Computed values

crystal	symmetry	system	method	result	lab value
rock-salt YS	Fm-3m	-	GGA-PBEsol	clean-limit coherence length 305 nm; λ⟨ω²⟩ 230 meV²; relative spread of the superconducting gap Δk across the Fermi surface 60 %; London penetration depth λL in the clean limit 36 nm; Allen–Dynes logarithmic average frequency 15.9 meV	-
Sn2PbGeS4	R3m	-	r²SCAN	magnetic moment 0.00 μB/atom	-
TaSn2S2	R3m	-	vdW-DF-cx	D_calc 7.38 g/cm³; signed distance to the hull of all other phases (positive above) 41 meV/atom; total DOS at the Fermi energy 0.51 per eV per atom	-
MnKSe2	I-4m2	-	r²SCAN	magnetic moment 1.00 μB/atom	-
Bi2PoTe2	P-3m1	-	r²SCAN+D4	D_calc 7.95 g/cm³; signed distance to the hull of all other phases (positive above) 32 meV/atom	-
CrB-type AlHf	-	-	r²SCAN+rVV10	transport spin polarization (negative if minority spins dominate) 0.0 %; root-mean-square Fermi speed ⟨v_F²⟩^(1/2) 5.68 10⁵ m/s; lowest plasma frequency ωp along any direction 3.49 eV; product of bulk resistivity and electron mean free path 12.8 10⁻¹⁶ Ω m²; resistivity times electron mean free path along the axis where the product is smallest 7.1 10⁻¹⁶ Ω m²; resistivity times electron mean free path along the axis where the product is largest 21.9 10⁻¹⁶ Ω m²	-
Zr2ScC3	P-3m1	-	r²SCAN	mean atomic volume 13.0 A^3/atom	-
AlBe2LiTe4	I-4	-	r²SCAN+rVV10	mean atomic volume 25.5 A^3/atom	-
M'-YTaO4	P2/c	-	evGW0 from r²SCAN	minimum direct band gap (evGW0) 7.02 eV	YTaO4 (C2/c): optical gap = 5.0 eV (single crystal, absorption edge from Tauc plots of polarized transmittance)
Ti2CO2	R-3m	-	vdW-DF3-opt2	D_calc 4.19 g/cm³; signed distance to the hull of all other phases (positive above) 161 meV/atom	-
monoclinic ScOF	-	-	HSE	εs 12.2	-
ScAc2YO6	R3	-	r²SCAN	maximum electromechanical coupling coefficient k_t² 28.7 %; largest d33 over all crystal orientations 42.3 pC/N; maximum longitudinal piezoelectric stress coefficient 4.95 C/m²; maximum effective transverse piezoelectric coefficient e31,f 1.86 C/m²; g33,max 66.2 mV m/N; (e31,f²/ε)_max 6.7 GPa	-
BeK3F5	I4/mcm	-	r²SCAN+rVV10	mean atomic volume 14.6 A^3/atom	BeK3F5 (P4/ncc): volume = 15.38 Å³/atom (diffraction)
CdSb2Se	P63mc	-	r²SCAN+rVV10	D_calc 5.83 g/cm³; signed distance to the hull of all other phases (positive above) 110 meV/atom; E_coh 2.66 eV/atom	-
OsSc2Li	Fm-3m	-	PBEsol with the coupling to phonons	γ 9.17 mJ/(mol K²)	-
LiVWO6	R3	-	HSE	calculated Eg (direct) 3.97 eV	-
BaCdTlH	P4/nmm	wavelength: 633, thickness: 10	r²SCAN	smallest eigenvalue of the plasma frequency tensor 1.40 eV; reflectivity at 633 nm 41 %; Q_LSP (−ε′/ε″) at 633 nm 0.00; CIE L* 70; CIELAB a* 2; b* value -7	-
Ru3ErC	Pm-3m	-	r²SCAN	formation energy -0.30 eV/atom	-
SrCuPF	P4/nmm	-	PBEsol, from the Fermi surface	average plasma frequency 3.59 eV	-
PdK2Cl6	Fm-3m	-	HSE	formation energy -1.25 eV/atom	formation enthalpy = -1187 kJ/mol, or -1.367 eV/atom (single crystal, 298 K)
CrLi2O3	I4/mmm	-	r²SCAN+U	mean atomic volume 8.2 A^3/atom	-
AlOBr	Pmmn	-	DD-r²SCANH with spin-orbit coupling	calculated band-gap energy 7.02 eV	-
PtRb2I6	I4/m	-	HSE	calculated Eg (direct) 1.47 eV	PtRb2I6 (Fm-3m): band gap = 1.33 eV (powder)
AcKS2	P6_3/mmc	-	HSE	calculated band-gap energy 3.66 eV	-